DFT results

triclinic Ca5(AsO4)3F apatite by r2SCAN meta-GGA => compression modulus 81 GPa
BSe (space group P-3m1) by r²SCAN+rVV10 => compression modulus 49 GPa
Ba2Sr3Ca3 (space group Pmmm) by r2SCAN meta-GGA => compression modulus 12 GPa
BaLaAg5Al5 (space group Pmmm) by r2SCAN meta-GGA => compression modulus 79 GPa
ErAuIn (space group P-62m) by r2SCAN meta-GGA => compression modulus 97 GPa
MoNi6Pt (space group Fmmm) by r2SCAN meta-GGA => compression modulus 245 GPa
perovskite KMgF3 by r2SCAN meta-GGA => compression modulus 78 GPa [measured: bulk modulus 71.2 GPa (cubic perovskite, high-pressure synchrotron powder x-ray diffraction)]
GdCu5 (space group P6/mmm) by r2SCAN meta-GGA => compression modulus 121 GPa
WFe2P12 (space group Pbcn) by r2SCAN meta-GGA => compression modulus 160 GPa
Zn2Br3Cl (space group Pmm2) by r²SCAN+rVV10 => compression modulus 20 GPa
Ti3V2B6 (space group Cmmm) by r2SCAN meta-GGA => compression modulus 251 GPa
YGeSe (space group P4/nmm) by r2SCAN meta-GGA => compression modulus 77 GPa
TaCrP4 (space group Cm) by r2SCAN meta-GGA => compression modulus 133 GPa
Cr3NbS8 (space group R-3m) by r2SCAN meta-GGA => compression modulus 51 GPa
EuTl3 (space group Pm-3m) by r2SCAN meta-GGA => compression modulus 38 GPa
La4Co3O10 (space group Fmm2) by r²SCAN+U => compression modulus 174 GPa
LaFeIn5 (space group P4/mmm) by r2SCAN meta-GGA => compression modulus 60 GPa
Sc5Ag4Au (space group P4/mmm) by r2SCAN meta-GGA => compression modulus 94 GPa
Er2CoAl3 (space group P63/mmc) by r2SCAN meta-GGA => compression modulus 92 GPa
YRuSn (space group P4/nmm) by r2SCAN meta-GGA => compression modulus 89 GPa
MgO (space group P63mc) by r2SCAN meta-GGA => compression modulus 126 GPa [measured: MgO (Fm-3m): bulk modulus 162.8 GPa (298 K, isothermal)]
ScTi2N3 (space group Immm) by r2SCAN meta-GGA => compression modulus 266 GPa
Gd(C2O4)Cl·3H2O (space group P21/c) by r²SCAN+rVV10 => compression modulus 37 GPa
NaTbS2 (space group R-3m) by r2SCAN meta-GGA => compression modulus 49 GPa
FePdPt4P (space group P4/mmm) by r2SCAN meta-GGA => compression modulus 230 GPa
Ba6P2NF3 (space group C2/m) by r²SCAN+rVV10 => compression modulus 25 GPa
La6Au2CO (space group P21/c) by r2SCAN meta-GGA => compression modulus 69 GPa
TiCoIrSn (space group F-43m) by r2SCAN meta-GGA => compression modulus 195 GPa
CsCl-type ErCd by r2SCAN meta-GGA => compression modulus 66 GPa
La6PdCu (space group I4/mmm) by r2SCAN meta-GGA => compression modulus 37 GPa
BaLaGe2 (space group Cmcm) by r2SCAN meta-GGA => compression modulus 43 GPa
Zr2Ag3Al2 (space group Cmmm) by r2SCAN meta-GGA => compression modulus 104 GPa